DFT (r2SCAN) run on Ag2 La5 Si2 (space group Cmce) finished: atomic volume = 28.8 Å³/atom
DFT (r2SCAN) run on Co3Pd2Ga8 (space group Cmmm) finished: atomic volume = 14.8 Å³/atom
r²SCAN+rVV10 run on C11H12O5 (space group P-1) finished: atomic volume = 8.5 Å³/atom
DFT (r2SCAN) run on Na3AuIn3O8 (space group C2/m) finished: atomic volume = 13.1 Å³/atom
r²SCAN+rVV10 run on Rb2 Se3 Zr1 (space group Cmcm) finished: atomic volume = 33.9 Å³/atom
DFT (r2SCAN) run on K1 O8 Rh1 S2 (space group C2/m) finished: atomic volume = 13.5 Å³/atom
r²SCAN+rVV10 run on tantalum(IV) selenide (space group P63mc) finished: atomic volume = 22.3 Å³/atom; vs observed: TaSe2 (P63/mmc): volume = 21.75 Å³/atom (diffraction)
r²SCAN+rVV10 run on Ba2 Cl6 Cu1 (space group P21/c) finished: atomic volume = 27.2 Å³/atom
DFT (r2SCAN) run on RbCoUN3 (space group P21/m) finished: atomic volume = 17.8 Å³/atom
DFT (r2SCAN) run on Cd2 K1 P3 Zn2 (space group R-3m) finished: atomic volume = 22.4 Å³/atom
DFT (r2SCAN) run on Co1 Pt1 W2 (space group I4/mmm) finished: atomic volume = 14.3 Å³/atom
DFT (r2SCAN) run on Ir1 Na1 O6 Sm2 (space group P21/c) finished: atomic volume = 12.6 Å³/atom; vs observed: volume = 12.66 Å³/atom (294 K, diffraction)